Calculated properties

cubic GaAu2Mn (space group Fm-3m), uniaxially strained by -1.2% along [110] by HISS -> net spin moment 1.13 Bohr magnetons per atom
trigonal Ti3Ta2CN4 (space group P3m1) by AM05 -> net spin moment 0.07 Bohr magnetons per atom
cubic In2Ni (space group Fm-3m), at the lattice parameters of AuIn2 by r²SCAN-L -> net spin moment 0.00 Bohr magnetons per atom
Heusler GaCo2Hf by HISS -> net spin moment 0.76 Bohr magnetons per atom; vs measured: saturation moment per atom 0.135 μB (L2_1)
Ba2CoO3 (space group Immm) by GGA-PBEsol -> net spin moment 0.25 Bohr magnetons per atom
cubic Fe5Zr (space group F-43m) by r²SCAN -> net spin moment 1.95 Bohr magnetons per atom
MoPt2S6 (space group C2/m) by HISS -> net spin moment 0.22 Bohr magnetons per atom
tetragonal Zn2MnBa2As2O2 (space group I4/mmm), under biaxial strain of -0.5% in the (001) plane by HSE -> net spin moment 0.55 Bohr magnetons per atom
tetragonal Zn2Fe2La4BC (space group I4/mmm) by GGA-PBEsol -> net spin moment 0.06 Bohr magnetons per atom
Fe2Zn2OSe3 (space group C222) by r²SCAN -> net spin moment 0.00 Bohr magnetons per atom
NaAgFeBr4 (space group P2/m) by HSE -> net spin moment 0.57 Bohr magnetons per atom
VMnSe2 (space group P-4m2) by HSE06+D3(BJ) -> net spin moment 0.00 Bohr magnetons per atom
L21 Co2MnGe, 2.5 GPa by r²SCAN -> net spin moment 1.25 Bohr magnetons per atom; vs measured: Co2MnGe (Fm-3m) at ambient pressure: saturation moment per atom 1.25 μB (polycrystal, 4.2 K, magnetisation at 70 kOe)
TiCo2Si (space group Fm-3m) by MS1 -> net spin moment 0.50 Bohr magnetons per atom; vs measured: net moment 0.49 μB/atom (at 5 K, by SQUID magnetometry, on a polycrystal)
triclinic ReCaBr5Cl (space group P1), at the lattice parameters of CaMnBr5Cl by r²SCAN -> net spin moment 0.38 Bohr magnetons per atom
rhombohedral SnCoF6 (space group R-3) by MVS -> net spin moment 0.38 Bohr magnetons per atom